Computed values

crystal & symmetry & functional & remark & result & experiment \\
\hline
hexagonal HoMnO$_{3}$ & P6$_{3}$cm & rVV10 & 4f levels left out & calculated direct band gap 0.61 eV & optical gap 1.35 eV (powder, absorption edge) \\
hcp Mg & - & revPBE & without LO-TO splitting & highest-frequency Γ mode without LO–TO splitting 244 cm-1 & highest zone-centre phonon 7.23 THz (hcp, 290 K, Γ3+ mode, from force-constant fit to measured phonon data) \\
wurtzite ZnS & P6$_{3}$mc & rev-vdW-DF2 & - & B$_{0}$ 72 GPa & bulk modulus 76.4 GPa (single crystal) \\
orthorhombic PrScO$_{3}$ & Pnma & rVV10 & - & volume 13 Å³ per atom & volume 13.01 Å³/atom (298 K, diffraction) \\